Relaxed structures from a DFT study of interstitial Mo in BaTiO3 (R3m)

They can include metastable forms and reference structures, such as a clean host or a free molecule. Learned potentials proposed many of the starting structures, and made any amorphous part.

A periodic cell (Ba12MoO36Ti12, charge +4, atomic moments summing to 1.9 μB), relaxed in r2SCAN with forces of up to 0.21 eV/Å left:
61
Lattice="-5.6797 6.5584 -4.6628 2.8399 8.198 4.6628 5.6797 6.5584 -4.6628" pbc="T T T"
O 0.058 14.762 -7.08
O 2.755 9.871 -6.961
O 1.334 12.313 -6.982
O 1.423 17.192 -6.99
Ba -0.073 9.889 -6.856
Ti 2.833 8.282 -5.72
Ti 0.177 13.198 -5.572
O 4.259 8.995 -4.757
Ba -0.069 6.578 -4.657
Ba 5.669 6.61 -4.651
O 1.497 13.985 -4.653
O -2.884 6.626 -4.601
O 1.473 9.001 -4.603
Ba 2.899 11.48 -4.587
O 0.155 11.561 -4.594
O -1.281 13.965 -4.644
O 2.844 16.413 -4.551
O 1.459 18.881 -4.59
O -1.289 9.137 -4.521
Ba -2.365 11.695 -3.981
Ti 0.088 9.742 -3.427
Ti 5.754 9.855 -3.351
Ti 2.888 14.882 -3.361
Ti -2.945 5.008 -3.297
O 1.14 5.722 -2.52
O 4.364 10.653 -2.448
Ba 5.731 13.113 -2.39
O -1.537 5.777 -2.287
O 0.072 8.194 -2.283
Ba 2.918 8.164 -2.268
Ba -2.804 8.279 -2.296
O 1.528 10.629 -2.291
O 2.861 13.112 -2.328
O -1.424 15.519 -2.251
O 1.424 15.561 -2.278
O 4.233 15.573 -2.301
Ba 0.074 13.128 -2.195
O 3.6 5.408 -2.057
O -1.294 10.645 -2.071
O -2.807 13.13 -2.098
Mo 1.953 4.427 -1.434
Ti 2.767 11.562 -1.204
Ti -0.087 16.225 -1.199
Ti -0.08 6.677 -1.114
Ti -2.704 11.53 -0.932
O 0.3 4.904 -0.261
O 1.591 2.749 -0.24
O 1.464 12.286 -0.052
O 4.291 12.265 -0.08
O 1.511 7.327 0.001
O -1.354 7.364 0.022
O 2.886 9.773 0.032
Ba 5.677 9.834 -0.018
O 5.704 14.769 -0.033
Ba 0.009 9.862 0.059
O -1.424 12.326 0.124
Ti 5.663 13.13 0.822
Ti 2.764 8.274 1.153
O 5.591 11.262 2.196
Ba 2.517 11.353 2.151
O 1.424 8.972 2.285

A periodic cell (Ba12MoO36Ti12, charge +2, atomic moments summing to 3.7 μB), relaxed in r2SCAN with forces of up to 0.20 eV/Å left:
61
Lattice="-5.6797 6.5584 -4.6628 2.8399 8.198 4.6628 5.6797 6.5584 -4.6628" pbc="T T T"
O 1.408 12.248 -6.958
O -2.849 9.734 -6.896
O 2.857 9.846 -6.926
O -1.438 12.264 -6.923
O -0.011 14.646 -6.874
Ti 2.808 8.316 -5.88
Ti -0.026 13.065 -5.909
Ti -2.885 8.224 -5.812
O -2.837 6.499 -4.557
O 2.837 6.51 -4.588
O -4.282 8.983 -4.608
O -1.41 8.995 -4.59
O 1.425 9.025 -4.614
O 4.27 9.022 -4.607
O -0.002 11.405 -4.604
Ba 2.84 11.494 -4.641
O -1.484 13.817 -4.571
O 1.455 13.843 -4.578
O 2.772 16.347 -4.598
O 1.481 18.878 -4.53
Ba -0.071 15.873 -4.291
Ti -0.035 9.833 -3.592
Ti 5.661 9.857 -3.631
Ti 2.782 14.788 -3.566
Ti -2.898 4.973 -3.513
Ti 2.821 5.047 -3.461
Ba 5.617 13.608 -2.69
O -1.394 5.73 -2.304
O 1.419 5.728 -2.297
Ba -2.874 8.206 -2.316
O 0.016 8.158 -2.307
Ba 2.849 8.238 -2.317
O -4.215 10.587 -2.337
O -1.404 10.646 -2.275
O 4.316 10.632 -2.256
O 1.473 10.66 -2.266
O -2.898 13.057 -2.251
Ba -0.012 13.061 -2.29
O 2.896 13.075 -2.27
O 4.253 15.681 -2.289
Ba 2.802 18.005 -2.33
O -1.428 15.506 -2.178
O 1.432 15.501 -2.236
Ti -0.05 6.593 -1.309
Ti -2.756 11.515 -1.201
Ti 2.728 11.537 -1.197
Mo 5.799 11.486 -1.115
O -1.469 7.422 -0.059
Ba 2.812 4.918 0.024
O 1.451 7.413 -0.014
Ba -0.003 9.89 -0.041
O -1.383 12.274 0.041
O 1.456 12.274 0.023
Ba 2.841 14.76 -0.032
Ba 8.484 14.763 -0.017
O -0.002 4.884 0.056
O 2.882 9.766 0.088
O 4.304 12.259 0.066
Ti 2.788 8.2 1.099
Ba 2.846 11.465 2.308
O 1.413 9.084 2.372

A periodic cell (Ba12MoO36Ti12), relaxed in r2SCAN with forces of up to 0.32 eV/Å left:
61
Lattice="-5.6797 6.5584 -4.6628 2.8399 8.198 4.6628 5.6797 6.5584 -4.6628" pbc="T T T"
Ba -0.001 9.814 -6.953
O -2.837 9.779 -6.932
O 2.844 9.849 -6.917
O -1.415 12.298 -6.921
O 1.394 12.293 -6.923
O 0.001 14.721 -6.887
Ti 0.005 13.066 -5.906
Ti -2.864 8.238 -5.766
Ti 2.857 8.288 -5.793
Ba 0.005 6.585 -4.666
Ba 5.676 6.576 -4.651
O -2.838 6.528 -4.554
O 2.844 6.531 -4.625
O -4.256 8.995 -4.625
O -1.418 9.011 -4.591
O 1.429 9.025 -4.607
O 4.26 9.008 -4.638
O -0.002 11.428 -4.599
Ba -2.833 11.489 -4.646
Ba 2.839 11.511 -4.645
O -1.452 13.886 -4.557
O 1.446 13.882 -4.565
O 4.237 13.994 -4.643
O 2.787 16.374 -4.6
O 1.511 18.894 -4.533
Ba -0.002 16.008 -4.346
Ti -0.009 9.87 -3.495
Ti 5.681 9.886 -3.483
Ti 2.845 14.778 -3.512
Ba 5.681 13.499 -2.571
O -4.178 10.589 -2.362
O 4.182 10.595 -2.355
Ba 0.004 3.276 -2.298
O -1.387 5.746 -2.263
O 1.419 5.752 -2.265
Ba -2.829 8.184 -2.29
O 0.013 8.169 -2.285
Ba 2.839 8.195 -2.31
O -1.407 10.652 -2.278
O 1.416 10.659 -2.276
Ba -0.003 13.068 -2.277
O 2.888 13.097 -2.268
O 4.254 15.637 -2.307
O -1.414 15.533 -2.217
O 1.427 15.53 -2.227
Ti -0.001 6.546 -1.271
Ti -2.883 11.5 -1.177
Ti 2.871 11.503 -1.181
Mo 5.684 11.476 -1.116
O 1.457 7.434 0.028
Ba 0.002 9.889 -0.025
O 0.009 4.921 0.077
O 2.896 9.816 0.07
O -1.393 12.303 0.072
O 1.394 12.306 0.068
O 4.171 12.334 0.125
Ti 2.837 8.211 1.132
Ti -0.004 13.102 1.108
Ti 5.678 13.128 1.14
O 2.796 6.537 2.399
O 1.425 9.08 2.359

A periodic cell (Ba12MoO36Ti12, atomic moments summing to 2 μB), relaxed in r2SCAN with forces of up to 0.37 eV/Å left:
61
Lattice="-5.6797 6.5584 -4.6628 2.8399 8.198 4.6628 5.6797 6.5584 -4.6628" pbc="T T T"
Ba -0.009 9.817 -6.961
O -2.839 9.77 -6.92
O 2.847 9.859 -6.915
O -1.422 12.294 -6.92
O 1.392 12.286 -6.928
O -0.004 14.715 -6.886
Ti 0.008 13.062 -5.9
Ti 2.852 8.308 -5.793
Ti -2.861 8.231 -5.748
Ba 0.01 6.578 -4.669
Ba 5.671 6.568 -4.656
O 4.219 14.001 -4.681
O -2.839 6.531 -4.55
O 2.846 6.524 -4.623
O -4.262 8.995 -4.618
O -1.42 9.008 -4.588
O 1.435 9.024 -4.61
O 4.264 9.011 -4.635
O -0.002 11.422 -4.602
Ba -2.842 11.49 -4.635
Ba 2.845 11.508 -4.641
O 1.46 13.85 -4.569
O -1.468 13.854 -4.558
O 2.774 16.376 -4.598
O 1.475 18.881 -4.538
Ba -0.001 15.899 -4.267
Ti 2.844 4.966 -3.479
Ti -0.014 9.867 -3.502
Ti 5.682 9.862 -3.525
Ti 2.845 14.79 -3.512
Ba 5.677 13.622 -2.664
Ba 0.01 3.273 -2.313
O -1.386 5.746 -2.275
O 1.422 5.749 -2.269
Ba -2.845 8.193 -2.291
O 0.012 8.171 -2.298
Ba 2.847 8.207 -2.307
O -4.219 10.598 -2.343
O -1.406 10.648 -2.283
O 4.228 10.61 -2.332
O 1.422 10.657 -2.273
Ba -0.003 13.058 -2.268
O 2.905 13.084 -2.259
O 4.238 15.666 -2.308
O -1.428 15.52 -2.191
O 1.444 15.517 -2.204
Ti -0.006 6.557 -1.28
Ti -2.864 11.504 -1.174
Ti 2.845 11.508 -1.185
Mo 5.696 11.474 -1.111
O 1.47 7.445 -0.009
Ba -0.002 9.904 -0.031
O 0.006 4.922 0.076
O 2.909 9.815 0.068
O -1.392 12.303 0.07
O 1.401 12.304 0.065
O 4.221 12.317 0.108
Ti 2.832 8.217 1.133
Ti -0.004 13.11 1.121
O 2.782 6.525 2.408
O 1.441 9.108 2.358

A periodic cell (Ba12MoO36Ti12, charge -2), relaxed in r2SCAN with forces of up to 0.18 eV/Å left:
61
Lattice="-5.6797 6.5584 -4.6628 2.8399 8.198 4.6628 5.6797 6.5584 -4.6628" pbc="T T T"
Ba 0.006 13.133 -9.304
O -2.844 9.794 -6.945
Ba 0.004 9.824 -6.949
O 2.843 9.864 -6.94
O -1.428 12.296 -6.944
O 1.398 12.286 -6.948
O -0.003 14.731 -6.909
Ti 0.027 13.081 -5.854
Ti -2.822 8.23 -5.726
Ti 2.823 8.261 -5.742
O 2.846 6.564 -4.661
O -2.844 6.545 -4.574
Ba -0.005 6.577 -4.641
O -4.269 9.005 -4.622
O -1.445 9.008 -4.613
O 1.447 9.013 -4.629
O 4.268 9.01 -4.64
O -0.003 11.423 -4.626
Ba -2.831 11.494 -4.637
Ba 2.836 11.493 -4.635
O 1.43 13.849 -4.608
O -1.441 13.873 -4.576
O 2.783 16.371 -4.605
O 1.498 18.894 -4.543
Ba 0.013 15.984 -4.315
Ti 2.842 4.91 -3.487
Ti 5.681 9.874 -3.45
Ti 2.85 14.769 -3.468
Ti -0.002 9.878 -3.441
Ba 5.695 13.526 -2.599
O -4.184 10.598 -2.36
O 4.171 10.595 -2.379
Ba -0.005 3.267 -2.282
O -1.392 5.738 -2.288
O 1.432 5.752 -2.282
Ba -2.835 8.19 -2.284
O 0.008 8.181 -2.318
Ba 2.837 8.187 -2.287
O -1.406 10.643 -2.291
O 1.403 10.648 -2.297
Ba 0.004 13.062 -2.254
O 2.89 13.123 -2.299
O 4.245 15.644 -2.316
O -1.435 15.518 -2.238
O 1.43 15.53 -2.214
Ti -0.018 6.546 -1.22
Ti -2.861 11.497 -1.138
Ti 2.876 11.503 -1.142
Mo 5.661 11.48 -1.127
O 0.009 4.948 0.048
O -1.43 7.422 -0.021
O 1.456 7.436 0.003
Ba 0.004 9.901 -0.006
O -1.409 12.292 0.046
O 1.409 12.301 0.041
O 2.901 9.823 0.053
O 4.168 12.356 0.131
Ti 2.845 8.22 1.18
Ti -0.002 13.103 1.17
O 1.451 9.075 2.332
O 2.799 6.543 2.383

A periodic cell (Ba12MoO36Ti12, charge -2, atomic moments summing to 2 μB), relaxed in r2SCAN with forces of up to 0.31 eV/Å left:
61
Lattice="-5.6797 6.5584 -4.6628 2.8399 8.198 4.6628 5.6797 6.5584 -4.6628" pbc="T T T"
O -2.841 9.782 -6.945
Ba -0.002 9.827 -6.946
O 2.847 9.87 -6.946
O -1.422 12.292 -6.941
O 1.401 12.281 -6.944
O 0.001 14.727 -6.898
Ti 0.019 13.068 -5.86
Ti -2.83 8.232 -5.715
Ti 2.827 8.267 -5.736
O 2.846 6.57 -4.669
O -2.845 6.542 -4.573
Ba 0.004 6.576 -4.638
Ba 5.677 6.577 -4.63
O -4.262 9.002 -4.621
O -1.444 9.001 -4.612
O 1.444 9.02 -4.631
O 4.263 9.017 -4.641
O -0.002 11.421 -4.617
Ba -2.838 11.491 -4.643
Ba 2.846 11.497 -4.637
O -1.454 13.847 -4.576
O 1.436 13.83 -4.6
O 2.783 16.378 -4.61
O 1.48 18.887 -4.561
Ba 0.008 15.903 -4.259
Ti 2.84 4.915 -3.477
Ti 5.681 9.865 -3.458
Ti 2.849 14.767 -3.469
Ti -0.001 9.875 -3.439
Ba 5.681 13.616 -2.658
O -4.197 10.61 -2.351
O 4.193 10.613 -2.357
Ba 0.007 3.274 -2.279
O -1.394 5.742 -2.295
O 1.427 5.753 -2.286
Ba -2.838 8.187 -2.28
O 0.011 8.187 -2.32
Ba 2.848 8.182 -2.291
O -1.409 10.645 -2.294
O 1.409 10.647 -2.299
O 2.894 13.118 -2.295
O 4.236 15.67 -2.32
Ba -0.001 13.055 -2.24
O -1.453 15.508 -2.214
O 1.44 15.517 -2.199
Ti -0.012 6.541 -1.229
Ti -2.861 11.493 -1.137
Ti 2.869 11.499 -1.14
Mo 5.669 11.47 -1.122
O 0.01 4.956 0.046
O -1.438 7.431 -0.043
O 1.468 7.446 -0.023
Ba 0.002 9.912 -0.013
O -1.415 12.294 0.046
O 1.412 12.298 0.042
O 2.906 9.823 0.051
O 4.188 12.342 0.106
Ti 2.842 8.218 1.181
Ti -0.002 13.101 1.169
O 1.465 9.101 2.33
O 2.787 6.543 2.381

A periodic cell (Ba12MoO36Ti12, charge +6), relaxed in r2SCAN with forces of up to 0.26 eV/Å left:
61
Lattice="-5.6797 6.5584 -4.6628 2.8399 8.198 4.6628 5.6797 6.5584 -4.6628" pbc="T T T"
O 2.85 9.858 -6.967
O 1.43 12.299 -6.957
Ba 0.042 9.812 -6.938
O -1.42 12.322 -6.935
O -0.006 14.718 -6.846
O -2.852 9.868 -6.729
Ti 0.132 13.097 -5.867
Ba 5.643 6.577 -4.658
Ba 2.864 11.506 -4.657
O -2.852 6.542 -4.61
O 1.452 8.947 -4.634
O -1.383 8.982 -4.593
O 0.012 11.406 -4.629
O 1.443 13.844 -4.586
O 2.819 16.319 -4.602
O -4.292 9.026 -4.491
O 4.235 8.998 -4.542
Ba -2.849 11.5 -4.509
O -1.479 13.88 -4.517
Ba -0.007 15.989 -4.487
O 1.336 18.492 -4.324
Ti 0.029 9.781 -3.684
Ti 5.656 9.804 -3.616
Ti -2.828 5.002 -3.547
Ti 2.819 14.834 -3.538
Ti 2.851 4.895 -2.987
Ba 5.704 13.483 -3.007
O -1.409 5.757 -2.368
O 0.012 8.197 -2.359
Ba -0.032 3.254 -2.256
O 1.418 5.79 -2.338
Ba -2.866 8.246 -2.324
Ba 2.876 8.241 -2.29
O -1.49 10.683 -2.266
O 1.496 10.663 -2.311
Ba 0.004 13.095 -2.334
O 1.407 15.567 -2.259
O 4.283 15.611 -2.342
O 2.923 13.096 -2.228
O -1.397 15.607 -2.219
O 4.483 10.983 -1.976
O 6.875 10.988 -1.963
Ti -0.094 6.675 -1.383
Ti 5.678 16.528 -1.359
Ti -2.659 11.533 -1.174
Ti 2.65 11.518 -1.216
Ti 0.006 16.317 -1.149
Mo 5.668 12.097 -0.846
O 5.675 13.923 -0.309
O -1.46 7.425 -0.152
O 1.48 7.448 -0.114
Ba 0.009 9.908 -0.084
Ba 2.883 14.744 -0.063
O 2.85 9.788 0.039
O 1.431 12.313 0.035
O -0.017 4.82 0.06
O -1.441 12.314 0.075
O 4.333 11.925 0.33
Ti 2.872 8.254 1.079
O 1.381 9.079 2.387
O 2.762 6.548 2.495

A periodic cell (Ba12MoO36Ti12, charge -1, atomic moments summing to 1.1 μB), relaxed in r2SCAN with forces of up to 0.16 eV/Å left:
61
Lattice="-5.6797 6.5584 -4.6628 2.8399 8.198 4.6628 5.6797 6.5584 -4.6628" pbc="T T T"
Ba -0.003 9.813 -6.956
O -2.839 9.774 -6.93
O 2.846 9.859 -6.924
O -1.416 12.296 -6.929
O 1.397 12.286 -6.93
O -0.002 14.718 -6.893
Ti 0.003 13.063 -5.893
Ti 2.856 8.291 -5.771
Ti -2.861 8.235 -5.74
Ba 0.007 6.582 -4.664
O 4.225 14.002 -4.682
O -2.841 6.529 -4.554
O 2.845 6.546 -4.642
Ba 5.674 6.573 -4.65
O -4.257 9.001 -4.618
O -1.421 9.009 -4.591
O 1.432 9.025 -4.612
O 4.262 9.016 -4.632
O -0.004 11.419 -4.608
Ba -2.841 11.486 -4.639
Ba 2.842 11.503 -4.642
O 1.456 13.848 -4.573
O -1.46 13.851 -4.567
O 2.778 16.377 -4.606
O 1.491 18.884 -4.558
Ba 0.003 15.907 -4.27
Ti 2.84 4.937 -3.495
Ti -0.01 9.87 -3.48
Ti 5.682 9.871 -3.485
Ti 2.846 14.778 -3.497
Ba 5.68 13.601 -2.648
Ba 0.004 3.27 -2.3
O -1.392 5.744 -2.277
O 1.42 5.75 -2.278
Ba -2.839 8.19 -2.288
O 0.012 8.174 -2.304
Ba 2.841 8.199 -2.306
O -4.2 10.61 -2.34
O -1.4 10.649 -2.284
O 4.206 10.619 -2.334
O 1.412 10.655 -2.278
Ba -0.002 13.056 -2.264
O 2.897 13.099 -2.275
O 4.237 15.663 -2.315
O -1.428 15.52 -2.192
O 1.442 15.517 -2.205
Ti -0.001 6.541 -1.264
Ti -2.87 11.497 -1.161
Ti 2.858 11.505 -1.169
Mo 5.686 11.483 -1.117
O 1.47 7.443 -0.011
Ba 0.001 9.904 -0.026
O 0.009 4.937 0.058
O 2.908 9.812 0.066
O -1.393 12.303 0.066
O 1.396 12.304 0.063
O 4.192 12.323 0.1
Ti 2.834 8.209 1.148
Ti -0.003 13.104 1.131
O 2.79 6.538 2.392
O 1.444 9.105 2.354

A periodic cell (Ba12MoO36Ti12, charge +1, atomic moments summing to 2.8 μB), relaxed in r2SCAN with forces of up to 0.37 eV/Å left:
61
Lattice="-5.6797 6.5584 -4.6628 2.8399 8.198 4.6628 5.6797 6.5584 -4.6628" pbc="T T T"
Ba -0.043 9.813 -6.966
O 1.425 12.251 -6.962
O -2.84 9.731 -6.917
O 2.874 9.839 -6.935
O -1.432 12.277 -6.925
O -0.001 14.666 -6.888
Ti -0.085 13.087 -5.872
Ti -2.926 8.242 -5.763
Ti 2.773 8.344 -5.803
Ba 5.639 6.576 -4.66
O -2.821 6.508 -4.569
O 2.843 6.504 -4.621
O -4.267 8.968 -4.639
O -1.409 8.99 -4.603
O 1.466 9.003 -4.644
O 4.269 9.009 -4.627
O 0.02 11.393 -4.617
Ba 2.827 11.508 -4.634
O -1.432 13.789 -4.609
O 1.459 13.861 -4.573
O 2.775 16.356 -4.614
O 1.513 18.906 -4.511
Ba -0.098 15.886 -4.272
Ti 5.657 9.89 -3.561
Ti -2.949 4.965 -3.494
Ti 2.824 5.003 -3.504
Ti -0.108 9.867 -3.519
Ti 2.752 14.806 -3.523
Ba 5.593 13.601 -2.674
O -4.176 10.558 -2.405
O -1.381 5.732 -2.301
O 1.42 5.723 -2.306
Ba -2.882 8.184 -2.293
O 0.033 8.161 -2.327
Ba 2.835 8.225 -2.31
O -1.366 10.616 -2.319
O 4.321 10.627 -2.269
O 1.48 10.652 -2.274
O -2.885 13.062 -2.273
Ba -0.034 13.061 -2.271
O 2.904 13.07 -2.278
O 1.463 15.485 -2.264
O 4.253 15.682 -2.304
O -1.426 15.499 -2.176
Ti -0.056 6.593 -1.304
Ti -2.871 11.521 -1.177
Ti 2.733 11.529 -1.182
Mo 5.858 11.479 -1.141
O -1.439 7.413 -0.08
Ba 2.801 4.936 0.008
O 1.461 7.414 -0.006
Ba -0.029 9.899 -0.027
O 4.315 12.242 0.039
O 1.477 12.262 0.01
Ba 2.828 14.756 -0.018
O 0.002 4.883 0.058
O 2.896 9.769 0.07
O -1.369 12.289 0.059
Ti 2.738 8.231 1.154
O 1.465 9.047 2.322
Ba 2.832 11.48 2.323

A periodic cell (Ba12MoO36Ti12, charge +3, atomic moments summing to 2.8 μB), relaxed in r2SCAN with forces of up to 0.40 eV/Å left:
61
Lattice="-5.6797 6.5584 -4.6628 2.8399 8.198 4.6628 5.6797 6.5584 -4.6628" pbc="T T T"
O 0.046 14.76 -7.07
O 2.747 9.872 -6.966
O 1.337 12.322 -6.997
O 1.426 17.195 -6.99
Ba -0.071 9.894 -6.864
Ti 2.812 8.285 -5.709
Ti 0.181 13.204 -5.589
O 4.249 8.996 -4.746
O -1.277 13.975 -4.654
O 1.503 13.984 -4.663
O -2.866 6.605 -4.606
Ba -0.06 6.577 -4.648
O 1.472 8.997 -4.602
Ba 2.902 11.48 -4.593
O 0.159 11.577 -4.611
O 2.85 16.419 -4.563
O 1.458 18.884 -4.619
O -1.291 9.122 -4.519
Ba -2.362 11.71 -4.035
Ti 0.062 9.75 -3.391
Ti 2.902 14.885 -3.383
Ti -2.942 5.016 -3.327
Ti 5.745 9.854 -3.347
O 1.174 5.825 -2.483
O 4.362 10.648 -2.419
Ba 5.728 13.116 -2.379
O 0.026 17.786 -2.446
O -1.542 5.766 -2.296
O 0.048 8.228 -2.268
Ba 2.902 8.152 -2.271
Ba -2.804 8.282 -2.304
O 1.529 10.631 -2.295
O 2.879 13.1 -2.323
O -1.413 15.522 -2.258
O 1.452 15.524 -2.282
O 4.242 15.57 -2.304
Ba 0.076 13.132 -2.205
O 3.623 5.401 -2.112
O -1.281 10.652 -2.105
O -2.805 13.139 -2.114
Mo 1.872 4.351 -1.402
Ti 2.782 11.567 -1.204
Ti -0.068 16.253 -1.209
Ti -0.04 6.647 -1.112
Ti -2.729 11.552 -0.962
O 1.556 2.656 -0.173
O 0.22 4.91 -0.182
O 1.455 12.286 -0.054
Ba 0 0.067 0.004
O 1.495 7.342 0.019
O -1.356 7.372 0.017
O 2.883 9.771 0.036
Ba 5.686 9.839 -0.015
O 4.27 12.258 -0.041
O 5.709 14.766 -0.04
Ba 0.004 9.864 0.054
O -1.434 12.324 0.103
Ti 5.677 13.138 0.866
Ti 2.766 8.277 1.164
Ba 2.478 11.348 2.126
O 1.435 8.973 2.292

A periodic cell (Ba12MoO36Ti12, charge +5, atomic moments summing to 0.9 μB), relaxed in r2SCAN with forces of up to 0.27 eV/Å left:
61
Lattice="-5.6797 6.5584 -4.6628 2.8399 8.198 4.6628 5.6797 6.5584 -4.6628" pbc="T T T"
O 2.85 9.884 -6.954
O 1.423 12.302 -6.952
Ba 0.032 9.813 -6.934
O -1.427 12.316 -6.932
O -2.846 9.85 -6.769
O -0.007 14.705 -6.841
Ti 0.11 13.108 -5.87
Ba 5.625 6.578 -4.665
O -2.848 6.545 -4.597
O -1.38 8.983 -4.585
O 1.457 8.95 -4.617
O 0.017 11.4 -4.617
Ba 2.868 11.509 -4.643
O 1.44 13.85 -4.579
O 2.829 16.307 -4.605
O -4.292 9.044 -4.494
O 4.238 9.017 -4.54
Ba -2.853 11.498 -4.522
O -1.463 13.867 -4.52
Ba -0.024 15.997 -4.438
O 1.421 18.513 -4.372
Ti 0.024 9.785 -3.663
Ti 5.658 9.854 -3.608
Ti 2.806 14.832 -3.552
Ti -2.83 5.009 -3.548
Ti 2.851 4.908 -3.047
Ba 5.678 13.584 -2.948
O -1.398 5.753 -2.367
Ba -0.016 3.251 -2.261
O 1.425 5.781 -2.334
O 0.018 8.188 -2.34
Ba 2.884 8.25 -2.295
Ba -2.874 8.255 -2.328
O -1.48 10.676 -2.265
O 1.491 10.662 -2.297
Ba -0.005 13.093 -2.326
O 4.276 15.657 -2.327
O 2.912 13.091 -2.234
O -1.393 15.597 -2.193
O 1.41 15.56 -2.248
O 4.453 10.903 -2.035
O 6.899 10.905 -2.022
Ti -0.093 6.657 -1.356
Ti 5.679 16.565 -1.338
Ti -2.674 11.537 -1.178
Ti 2.675 11.526 -1.215
Ti -0.002 16.337 -1.149
Mo 5.68 11.996 -0.872
O -1.485 7.416 -0.159
O 5.69 13.893 -0.246
O 1.511 7.429 -0.109
Ba 0.008 9.916 -0.084
Ba 2.908 14.737 -0.063
O 2.84 9.766 0.047
O 1.421 12.31 0.034
O -0.012 4.859 0.059
O -1.429 12.309 0.068
O 4.256 11.957 0.27
Ti 2.857 8.227 1.057
O 1.386 9.112 2.396
O 2.761 6.539 2.488

A periodic cell (Ba12MoO36Ti12, charge +6), relaxed in r2SCAN with forces of up to 0.19 eV/Å left:
61
Lattice="-5.6797 6.5584 -4.6628 2.8399 8.198 4.6628 5.6797 6.5584 -4.6628" pbc="T T T"
O -1.343 12.371 -7.003
O 0.046 14.781 -6.967
O -2.718 9.884 -6.934
O 1.442 12.369 -6.933
O 2.77 9.767 -6.775
Ti 0.028 13.244 -6.02
Mo 2.959 8.164 -5.771
Ti -0.036 8.848 -5.482
O 0.014 10.723 -4.871
Ba -5.62 6.628 -4.707
Ba -2.728 11.461 -4.688
O -2.807 6.529 -4.626
O -4.236 9.041 -4.642
O 4.167 8.993 -4.631
Ba 2.801 11.505 -4.624
O -1.332 13.884 -4.629
O 2.897 16.322 -4.589
Ba 0.068 16.432 -4.635
O 4.307 13.939 -4.504
O 1.464 13.964 -4.509
O -1.387 8.716 -4.355
O 1.405 8.732 -4.369
Ti -2.766 5.024 -3.566
Ti 2.822 14.815 -3.551
Ti 5.823 9.974 -3.477
Ti 2.773 4.892 -3.384
Ti 0.043 9.854 -3.058
Ba 2.896 18.415 -2.919
O -4.21 10.681 -2.371
Ba 0.026 3.28 -2.297
O 1.51 5.705 -2.303
Ba 2.888 8.177 -2.262
O -1.37 10.712 -2.302
O 4.297 10.659 -2.275
Ba 5.685 13.136 -2.297
O -2.77 13.156 -2.348
Ba 0.095 13.168 -2.292
O -1.304 15.604 -2.28
O -1.378 5.771 -2.203
Ba -2.826 8.21 -2.236
O 1.451 10.686 -2.232
O 2.879 13.069 -2.161
O 0.03 8.206 -2.087
O 1.625 15.86 -2.066
O 4.137 15.823 -2.02
Ti -2.834 11.665 -1.31
Ti 2.996 11.467 -1.196
Ti -0.095 16.389 -1.183
Ti -0.077 6.593 -1.056
O 7.157 12.331 -0.168
O -1.335 12.373 -0.093
O 5.723 14.774 -0.02
O 0.016 4.889 0.061
O 1.503 7.352 0.085
O 2.893 9.784 0.077
Ba 0.031 9.891 0.124
O 4.336 12.245 0.095
O 1.39 12.278 0.187
Ba 2.879 14.438 0.182
Ti 2.95 8.133 0.97
O 1.328 9.062 2.428

A periodic cell (Ba12MoO36Ti12, charge +5, atomic moments summing to 0.9 μB), relaxed in r2SCAN with forces of up to 0.26 eV/Å left:
61
Lattice="-5.6797 6.5584 -4.6628 2.8399 8.198 4.6628 5.6797 6.5584 -4.6628" pbc="T T T"
Ba -0.021 13.091 -9.221
O 1.355 12.248 -7.018
O -2.901 9.788 -6.845
O 1.468 17.231 -6.819
Ti -0.166 13.141 -5.669
Ba 2.359 11.21 -4.932
O -2.859 6.476 -4.594
Ba -0.032 6.521 -4.633
O 1.301 8.938 -4.572
O -0.144 11.443 -4.573
O 4.218 13.827 -4.551
O -1.427 13.949 -4.586
O 1.377 13.891 -4.58
O 2.833 16.323 -4.559
O -4.311 8.973 -4.547
O -1.47 8.964 -4.543
O 4.252 9.018 -4.514
O 2.806 6.509 -4.447
O 1.377 18.837 -4.402
Ti -3.031 4.966 -3.513
Ti 5.628 9.631 -3.457
Ti -0.177 9.711 -3.537
Ti 4.269 12.301 -3.461
Ti 2.651 14.803 -3.46
Ti 2.914 4.957 -3.317
Ba -2.916 8.115 -2.261
Ba 2.761 8.18 -2.289
O 4.249 10.746 -2.285
O 2.89 13.037 -2.308
Ba -0.048 13.069 -2.275
O 1.412 15.518 -2.275
O 5.643 17.898 -2.269
Ba 2.752 17.982 -2.295
Ba -0.076 3.25 -2.202
O -1.433 5.695 -2.248
O 1.351 5.695 -2.21
O 4.189 5.736 -2.176
O -0.049 8.16 -2.238
O 5.619 8.195 -2.218
O -1.432 10.595 -2.213
O 1.518 10.693 -2.191
O -2.76 13.114 -2.232
O 4.279 15.494 -2.216
O -1.404 15.584 -2.235
Ba 6.077 13.261 -1.823
Ti -0.056 6.512 -1.306
Ti -2.791 11.319 -1.153
Ti -0.138 16.386 -1.172
Ti 5.573 16.356 -1.201
Mo 2.73 11.398 -0.959
O 2.84 9.865 0.036
O 1.438 12.229 0.025
O 4.136 12.226 0.005
Ba 2.734 4.881 0.111
Ba -0.066 9.72 0.096
Ba 5.652 9.861 0.069
O -1.405 12.23 0.083
O -0.078 4.925 0.155
O 1.465 7.393 0.162
Ti 2.763 8.075 1.273
O 1.456 9.021 2.44
